First-principles data

When PdPt2Co3O6 in C2/m ((001) biaxial strain, ε = +1.2%) is calculated with GGA-PBE, the DOS near EF (about ±0.4 eV) is 0.272 states/eV per atom.
When unstrained YCd2 (P-3m1) is measured, the volume is 24.09 Å³/atom (diffraction). When YCd2 in P6/mmm ((11-20) biaxial strain, ε = +1.5%) is calculated with PET-MAD-S 1.6 (machine-learned potential), the V/N is 24.7 Å^3/atom.